Q: What does r²SCAN give for O8ScTa2Ti [P2]?
A: The density is 7.027 g/cm³, the mean distance to the nearest neighbour is 1.955 Å, the lattice constant a is 4.750 Å, the lattice constant b is 5.686 Å, the lattice constant c is 5.098 Å and the β of the conventional cell is 90.17 °.

Task: estimate the HSE12s result for Ni10HgAu [C2/m] (+6.75% shear strain between [010] and [100]) (remark: doubtful: the cells may be in different spin or electronic states, so their differences needn't come from the stated change).
Answer: magnetic moment 0.76 μB/atom

Q: What does r²SCAN give for Ag2Al3Cu [P4/mmm]?
A: The density of states within about 0.2 eV of the Fermi level is 0.331 states/eV per atom.

Q: What does r²SCAN give for Bi2O6Te [Cmce]?
A: The lattice constant a is 5.383 Å, the lattice constant b is 16.64 Å, the lattice constant c is 5.388 Å, the density is 8.829 g/cm³, the mean distance to the nearest neighbour is 2.058 Å and the shortest distance from Te to its first shell of neighbours is 1.870 Å.

Experiment gives Nb4CoP (P4/mcc) a volume of 15.58 Å³/atom (diffraction).
Task: estimate the optB88-vdW result for Nb4CoP [P4/mcc].
Answer: volume 15.9 Å³/atom

Q: What does r²SCAN give for Ag2Cl6Re [Fm-3m]?
A: The onset of strong absorption (10 per μm) is 2.853 eV, the reflectance at 589 nm is 17.38 %, the refractive index at 589 nm is 2.429, the extinction coefficient at 589 nm is 0.038, the refractive index at 193 nm is 2.080 and the extinction coefficient at 193 nm is 1.023.

Task: estimate the PET-OMAD-S (machine-learned potential) result for C18H12AgS12 [P-1] (remark: doubtful: it includes the strain energy of another functional's geometry).
Answer: formation energy 0.09 eV/atom

Task: estimate the PET-MAD-S 1.6+D3(BJ) (machine-learned potential) result for NbP2 [C2/m].
Answer: volume 15.8 Å³/atom

Measurements on unstrained Co2Ta (Fd-3m) find a volume of 12.59 Å³/atom (diffraction).
Q: What does PBEsol give for Co2Ta [Fd-3m] (+0.75% isotropic strain within the (001) plane)?
A: The volume is 12.3 Å³/atom.

In experiments on C11H17NO3 (P1) at ambient pressure, the volume is 8.79 Å³/atom (150 K, diffraction).
Task: estimate the rVV10 result for C11H17NO3 [P1] (P = 2 GPa).
Answer: volume 7.4 Å³/atom

Q: What does MS-B86bl give for Mo3Ti5 [P4/mmm] (uniaxial [001] strain of -1.5%)?
A: The volume is 16.2 Å³/atom.

Task: estimate the r²SCAN result for GaIn3N2Sb2 [Pm].
Answer: shortest distance from Ga to its first shell of neighbours 1.960 Å and longest distance from Ga to its first shell of neighbours 1.961 Å

Q: What does HISS give for O9V4 [Pnma]?
A: The largest spin moment on one atom is 0.825 μB.

Q: What does PBEsol give for Al2Co3Ti2 [R3m]?
A: The density of states within about 0.2 eV of the Fermi level is 1.016 states/eV per atom and the largest spin moment on one atom is 0.741 μB.

Task: estimate the r2SCAN+D3(BJ) result for C9H5N [P-1] (P = 1.5 GPa).
Answer: longest distance from N to its first shell of neighbours 1.336 Å and change in volume -10.16 %

Measurements on Bi2MnSr (I4/mmm) find an ordered moment of 3.75 μB (for Mn, at 10 K, by neutron diffraction, on a single crystal).
Q: What does N12 give for Bi2MnSr [I-4m2] (P = 3 GPa)?
A: The largest spin moment on one atom is 3.309 μB.

Q: What does r2SCAN+rVV10 give for Cr2NiPt5 [I4/mmm]?
A: The formation energy is -0.30 eV/atom.

Task: estimate the r²SCAN result for Pd3Pt2RuSi3 [Amm2].
Answer: elastic Debye temperature 292.2 K

Task: estimate the r2SCAN+rVV10 result for Nb3S5Se3Sn [P3m1] (P = 2 GPa).
Answer: volume 20.5 Å³/atom

Task: estimate the LDA result for ordered SnTe0.25S1.75 [P3m1] (+3% isotropic strain within the (0001) plane).
Answer: hole mass (harmonic mean over directions) 0.478 m_e, energy relative to the unstrained cell 15.59 meV/atom and mean in-plane stress, positive in tension 3.474 GPa

Q: What does vdW-DF-cx give for Sn2PbCdS4 [Cmmm]?
A: The volume is 23.7 Å³/atom.

Q: What does PBEsol give for Al2Ru [I4/mmm] (uniaxial [110] strain of +1%)?
A: The energy relative to the unstrained cell is 1.243 meV/atom and the uniaxial stress, positive in tension is 2.990 GPa.

In the lab, NbSi2 (P6222) shows a volume of 14.60 Å³/atom (diffraction).
Task: estimate the PBEsol result for hexagonal NbSi2.
Answer: volume 14.4 Å³/atom

Task: estimate the LDA result for Cs2O8SrTe2 [R-3m].
Answer: calculated smallest direct gap 2.876 eV

Task: estimate the r²SCAN result for Cu2PbSiTe4 [I222].
Answer: formation energy -0.10 eV/atom

Task: estimate the vdW-DF2 result for B7N5P2 [I-4m2] (remark: doubtful).
Answer: hole mass (harmonic mean over directions) 0.348 m_e

Q: What does r²SCAN give for Ba2O6RuSc [Fm-3m] (remark: not the ground state)?
A: The formation energy is -2.81 eV/atom.

Task: estimate the PBEsol result for AuCa6Pt2 [P-31m] (at the lattice parameters of Sr6Pt2Au).
Answer: mean distance to the nearest neighbour 2.942 Å and mean distance from the Ca site to its 3 nearest neighbours 3.006 Å

Q: What does PBEsol give for SbTiO3 [R3m]?
A: The volume is 12.9 Å³/atom.

Q: What does PBEsol give for AgCdCuGeSe2Te2 [P1]?
A: The volume is 26.6 Å³/atom.

Task: estimate the PBEsol result for Sb2SnSr2 [Immm].
Answer: density of states within about 0.2 eV of the Fermi level 0.399 states/eV per atom

When GeMn3 (D0_19, P63/mmc) is measured, the ordered moment is 2.4 μB (for Mn, 77 K, composition Mn3.4Ge).
Task: estimate the HSE06 result for GeMn3 [Pm-3m] (uud state).
Answer: density of states within about 0.2 eV of the Fermi level 0.328 states/eV per atom, spin polarisation near the Fermi level 12.23 % and largest spin moment on one atom 3.941 μB